DFT results

zinc blende boron monophosphide (F-43m, cubic), -1.5% axial strain along [110] at fixed cross-section; GW (G₀W₀@PBE); calculated band gap 1.76 eV; vs observed: unstrained BP (F-43m): band gap = 2.0 eV (298 K)
Rb2ICl (P4/mmm, tetragonal); PBEsol0; calculated band gap 5.87 eV
Ga2AlBN4 (P-42m, tetragonal), +0.75% (001) biaxial strain; r2SCANh; calculated band gap 4.11 eV
antifluorite disodium selenide (Fm-3m, cubic), +1.5% uniaxial deformation along [001]; DFT-PBEsol; calculated band gap 1.98 eV
wurtzite aluminium nitride, ε_biax = -2.25% in the (0001) plane, all other strains zero; DFT-PBEsol; calculated band gap 4.63 eV; vs observed: unstrained AlN (P63mc): band gap = 6.02 eV
BeZn2S3 (P3m1), +3% biaxial strain in the (10-10) plane; GW (G₀W₀@PBE); calculated band gap 3.68 eV
CdBi2O6 (P-31m); DFT-PBEsol; calculated band gap 0.00 eV
ZrRuN (P4/nmm, tetragonal), fixed ZrWN cell; DFT-PBE; calculated band gap 0.00 eV
TiRuGe (P4/nmm); DFT-PBEsol; calculated band gap 0.00 eV
C40 tantalum disilicide; DFT-PBE; calculated band gap 0.00 eV; vs observed: band gap = 0 eV (a metal, no gap)
2H-zinc(II) sulfide, +1% axial strain along [0001] at fixed cross-section; HSE06@PBE; calculated band gap 3.40 eV; vs observed: unstrained ZnS (2H, P63mc): band gap = 3.91 eV (2 K, gap at Gamma)
KAgBr2 (P4/mmm, tetragonal); HSE06@PBE; calculated band gap 2.34 eV
CuAu-ordered GaAlAs2 (P-4m2), -2.4% uniaxial strain along [001]; PBE+D3(BJ); calculated band gap 0.98 eV
rock-salt SrTe (Fm-3m), +2.4% biaxial strain in the (111) plane; HSE06@PBE; calculated band gap 2.30 eV; vs observed: unstrained SrTe (Fm-3m): smallest direct gap = 3.6 eV (optical spectroscopy)
shandite-type Ni3Sn2S2 (R-3m, rhombohedral), +1.5% (0001) biaxial strain; DFT-PBE; calculated band gap 0.00 eV; vs observed: unstrained Ni3Sn2S2 (R-3m): band gap = 0 eV (metallic, no gap)
beta-dimagnesium silicide, +3% axial strain along [111] at fixed cross-section; mBJ; calculated band gap 0.49 eV; vs observed: unstrained Mg2Si (antifluorite, Fm-3m): band gap = 0.77 eV (0 K, indirect)
sphalerite-type cadmium(II) selenide, -0.8% (001) biaxial strain; HSE06@PBE; calculated band gap 1.36 eV; vs observed: unstrained CdSe (sphalerite, F-43m): band gap = 1.7 eV (300 K, direct)
NaCl-type lanthanum monoantimonide, -2% (001) biaxial strain; DFT (LDA); calculated band gap 0.00 eV; vs observed: unstrained LaSb (NaCl type, Fm-3m): band gap = 0 eV (a metal, no gap)
RuIrAgTi (P3m1); DFT (LDA); calculated band gap 0.00 eV
antifluorite dilithium selenide; HSE06@PBE; calculated band gap 3.78 eV
B2AsSb (R3m, rhombohedral), +4.5% (11-20) biaxial strain; DFT-PBEsol; calculated band gap 0.25 eV
Hf2CuAl (P4/mmm, tetragonal); DFT (r2SCAN); calculated band gap 0.00 eV
BaAu2 (P6/mmm, hexagonal), +1% (10-10) biaxial strain; DFT (r2SCAN); calculated band gap 0.00 eV
wurtzite magnesium telluride; HSE06@PBE; calculated band gap 3.28 eV; vs observed: band gap = 3.49 eV (β, wurtzite, direct)